Computed values

Task: estimate the GGA-PBEsol result for MgBeZn2S4 (R3m) (-1.2% uniaxial strain along [1-100]).
Answer: V/N 18.6 Å3/atom

Q: What does GGA-PBEsol give for O8 Ti3 V1 (C2/m)?
A: The V/N is 10.1 Å3/atom.

Task: estimate the MACE-MPA-0 (machine-learned potential) result for ordered CoSn0.5Si0.5 (Imm2) ((100) in-plane biaxial strain of -2%).
Answer: V/N 14.5 Å3/atom

Q: What does PBE+D3(BJ) give for Al1 B2 N3 (P-6m2)?
A: The V/N is 10.7 Å3/atom.

Q: What does PET-MAD-S 1.6 (machine-learned potential) give for Al1 Br2 P2 Sb1 (P2/m)?
A: The V/N is 24.1 Å3/atom.

Q: What does GGA-PBE give for PrV4In4Al4 (I4/mmm)?
A: The V/N is 19.3 Å3/atom.

Task: estimate the GGA-PBE result for HfZr2TaN4 (P3m1) (-1.5% biaxial strain in the (0001) plane).
Answer: V/N 11.4 Å3/atom

Q: What does LDA give for Hg7 S1 Se1 Te5 (Cm) ((001) in-plane biaxial strain of -0.75%)?
A: The V/N is 31.1 Å3/atom.

Task: estimate the CHGNet 0.3.0 (machine-learned potential) result for ScIn2GaN4 (P3m1) (-1.2% biaxial strain in the (0001) plane).
Answer: V/N 14.5 Å3/atom

Q: What does LDA give for Al2 As5 Ga2 In1 (Cm)?
A: The V/N is 23.6 Å3/atom.

Q: What does CHGNet 0.3.0 (machine-learned potential) give for baddeleyite-type TaNO (-2.4% strain applied along the [001] axis)?
A: The V/N is 10.8 Å3/atom.
In experiments on unstrained TaNO (P21/c), the volume is 10.76 Å³/atom (diffraction).

Task: estimate the GGA-PBE result for Ca1 Co1 P1 (I41md).
Answer: V/N 17.4 Å3/atom